Crystal & Symmetry & Case & Functional & Remark & Result & expt. \\
\hline
Pt$_2$Ni$_3$ intermetallic & - & (100)-oriented film, slab thickness ca. 8 Å, Miller indices {211} in the underlying cubic lattice, Mn substitution at the outermost Pt positions & GGA-PBE & - & mean distance to the nearest neighbour 2.503 Å; height between the outermost atoms 6.370 Å; distance from a replaced site to the nearest atom of the rest of the film 2.435 Å & - \\
chalcopyrite copper gallium diselenide(110) slab & I-42d, No. 122 & 17.7 Å thick & r²SCAN & - & electron affinity 4.13 eV & CuGaSe2 (I-42d): electron affinity 4 eV \\
scandium tin oxide (Sc$_2$Sn$_2$O$_7$) & Fd-3m, No. 227 & neutral V$_\text{Sc}$, 44 atoms per supercell & GGA-PBEsol & - & mean outward shift of the defect site's first shell of neighbours 0.215 Å; largest shift of a host atom 0.347 Å & - \\
L1₂-ordered AgPt$_3$(111) slab & - & 4.5 Å thick & r2SCAN+rVV10 & doubtful: it includes the strain energy of another functional's geometry & surface energy 1.74 J/m² & - \\
Fe$_2$CoNi intermetallic & Pmmm, No. 47 & (110) surface plane, 4.0 Å thick & GGA-PBEsol & - & largest spin moment on one atom 2.785 μB & - \\
B19 IrMo(110) slab & - & 4.7 Å thick & GGA-PBE & - & density of states within about 0.2 eV of the Fermi level 0.964 states/eV per atom & - \\
AsSSe$_2$Tl$_3$ & Cm, No. 8 & - & r²SCAN & - & mean electron mass 0.37 electron masses & - \\
InN & - & (110) film, about 8 Å thick, with Ga for the outermost In & GGA-PBEsol & - & density of states within about 0.2 eV of the Fermi level 0.288 states/eV per atom & - \\
scandium gallium oxide (ScGaO$_3$) & Cm, No. 8 & neutral Cu$_\text{i}$, supercell size: 30 atoms, reference: pure elements & r²SCAN & doubtful: it includes the strain energy of another functional's geometry & defect formation energy 3.03 eV & - \\
indium gallium aluminum arsenide (InGa$_2$Al$_3$As$_6$) & P1, No. 1 & - & GGA-PBEsol & - & lattice constant a 4.060 Å; lattice constant b 7.031 Å; lattice constant c 10.74 Å; density 4.589 g/cm³; mean distance to the nearest neighbour 2.464 Å; mean distance from As to its 4 nearest neighbours 2.487 Å & - \\
C$_2$Pb$_3$Sn & C222$_1$, No. 20 & - & GGA-PBEsol & - & energy of formation 1.25 eV per atom & - \\
ruthenium aluminide (RuAl) & P4/mmm, No. 123 & neutral Ru$_\text{Al}$, biaxial ε$_∥$ = -2.4% on (001), 32 atoms/cell & GGA-PBE & - & density of states within about 0.4 eV of the Fermi level 0.785 states/eV per atom & - \\
silica (SiO$_2$) & Pna2$_1$, No. 33 & (010) surface plane, 7.1 Å thick & BKS (force field) & doubtful & surface energy 2.80 J/m² & SiO2 (amorphous): mean surface energy 0.259 J/m² (296 K, surface in air, HF solution calorimetry) \\
ordered Mg$_{0.5}$Zn$_{0.5}$S$_{0.5}$Se$_{0.5}$ & P3m1, No. 156 & Te$_\text{Se}$, 1 of 9 replaced & PBE+D3 & doubtful: it includes the strain energy of another functional's geometry & substitution energy 0.76 eV & - \\
Ga3AlSbPAs2 & Pm & - & r²SCAN & - & mean electron mass 0.17 electron masses & - \\
δ-gallium selenide & P6$_3$mc, No. 186 & isolated sheet, 1 ML & PBE0@PBE & - & theoretical band gap 3.55 eV & GaSe (P63mc): band gap 2.3 eV (film, 3 layers, 77 K, scanning tunnelling spectroscopy) \\